Calculations on tetragonal SrZnBr4 (P-421c) with r2SCAN+rVV10 yield a mass per unit volume of 4.35 g/cc and a cohesive energy per atom of 3.28 eV atom⁻¹.
Calculations on trigonal SrIn4As4 (P-3m1) with PBE yield an average volume per atom of 30 A^3/atom.
Calculations on UOCl (P4/nmm) with r2SCAN+U yield a largest local moment of 2.39 μ_B, a saturation magnetisation μ_0M_s of 0.00 T and an energy by which FM order is favored over the best competing order of -14 meV per magnetic atom.
With r²SCAN, we obtain for tetragonal GdPdAl3 (I4mm) a mass per unit volume of 5.96 g/cc, a cohesive energy per atom of 4.49 eV atom⁻¹ and a DOS at the Fermi level of 0.40 per eV per atom.
With r2SCAN+U, we obtain for CrVO4 (Pnma) a formation energy per atom of -2.4 eV atom⁻¹.
With PBEsol, we obtain for CoBeB (Pmn21) an average volume per atom of 8 A^3/atom.
Calculations on orthorhombic Ca2BeN2 (Ibam) with a fit to the RPA's screening (on r2SCAN's bands) yield a screening wavenumber of 1.41 Å⁻¹.
Calculations on triclinic Bi2AlS2Br5 (P-1) with r2SCAN+D4 yield a mass per unit volume of 4.50 g/cc and an energy relative to competing phases of 43 meV per atom.
Calculations on Y-type hexaferrite BaCoFe6O11 with r2SCAN+U yield a calculated smallest direct gap of 1.63 eV.
Calculations on tetragonal RbMnAs (P4/nmm) with HSE06 yield a largest local moment of 4.36 μ_B and a saturation magnetisation μ_0M_s of 0.00 T. In the lab, it shows an ordered moment of 4.05 μB (for Mn, at 10.6 K, by neutron diffraction).
Calculations on monoclinic PH2Cl (P21/c) with r2SCAN+D4 yield a calculated electronic band gap of 4.0 eV.
Calculations on hexagonal K2BaP6 (P6/mmm) with r2SCAN+rVV10 yield a magnetic moment per atom of 0.0 μB per atom.
Calculations on tetragonal TiNi6Al (P4/mmm) with r²SCAN yield a mass per unit volume of 7.88 g/cc, an energy relative to competing phases of 89 meV per atom and a cohesive energy per atom of 4.89 eV atom⁻¹.
With r2SCAN+D4, we obtain for monoclinic Se3Br2 (C2/m) a mass per unit volume of 3.67 g/cc and an energy relative to competing phases of 106 meV per atom.
Calculations on Ta7Ni7B2P5 (Amm2) (compare: mixture) with PBEsol yield a PBEsol band gap of 0.00 eV.
With r2SCAN+rVV10, we obtain for tetragonal Rb4BiBr3 (I41/acd) a formation energy per atom of -1.6 eV atom⁻¹.
Calculations on orthorhombic SrZnSb2 (Imm2) with r²SCAN yield a magnetic moment per atom of 0.0 μB per atom.
Calculations on La3RhPtAu4 (Amm2) with r²SCAN yield a formation energy per atom of -0.9 eV atom⁻¹.
With r²SCAN, we obtain for orthorhombic NaLu5C2O4 (Cmmm) an average volume per atom of 13 A^3/atom.
Calculations on double perovskite Ca2CoTaO6 with PBE yield a formation energy per atom of -2.5 eV atom⁻¹.
With r2SCAN+D3, we obtain for cubic IrTeI (F-43m) an average volume per atom of 29 A^3/atom.
Calculations on monoclinic K4HgO3 (C2/m) with r²SCAN yield a mass per unit volume of 3.80 g/cc, an energy relative to competing phases of 50 meV per atom and a cohesive energy per atom of 2.68 eV atom⁻¹.
Calculations on KCu4S4 (I4/mmm) with r²SCAN yield a formation energy per atom of -0.4 eV atom⁻¹.
With PBE, we obtain for AgRuF8 (C2) an average volume per atom of 17 A^3/atom.